DFT results

| formula | space group | case | experimental value | functional | remark | result |
|---|---|---|---|---|---|---|
| Al3Cu2 | No. 164 | (0001) facet, 10.1 Å thick film | - | PBE | - | work function 4.25 eV |
| WMoS2Se2 | P3m1 | Br substituting for S (site 1 of 4), 1 in 12 | WMoS2Se2 (alloy, P63/mmc): optical gap 1.74 eV (nanostructure, UV-Vis absorbance) | optB88-vdW | - | calculated widest gap near the Fermi level 0.368 eV; calculated gap between filled and empty levels 0.000 eV |
| In2GaAlO6 | P-6m2 | neutral Ga interstitial, 30-atom cell, from the pure elements | - | MACE-MPA-0 (machine-learned potential) | - | formation energy 4.22 eV |
| cubic BiNa3 | - | neutral Vac_Bi defect, 32-atom supercell | - | TPSS | - | calculated gap between filled and empty levels 0.000 eV |
| CGeSi4 | No. 156 | - | - | PBEsol | - | density of states within about 0.2 eV of the Fermi level 0.067 states/eV per atom |
| Fe4Ni3 | C2/m | - | - | MACE-MPA-0 (machine-learned potential) | - | shear modulus (Hill average) 50.49 GPa; Young's modulus (Hill average) 138.9 GPa; Poisson's ratio (Hill average) 0.376; longitudinal speed of sound in a polycrystal 5.566 km/s; transverse speed of sound in a polycrystal 2.485 km/s; elastic Debye temperature 368.8 K |
| AuGaGeSe4 | No. 82 | - | - | HSE06@PBE | - | calculated band gap 1.25 eV |
| ordered Rb0.25Na0.75H | No. 221 | - | - | LDA (VWN) | doubtful: it includes the strain energy of another functional's geometry | energy of mixing from NaH and RbH in the Fm-3m structure 101.6 meV/atom |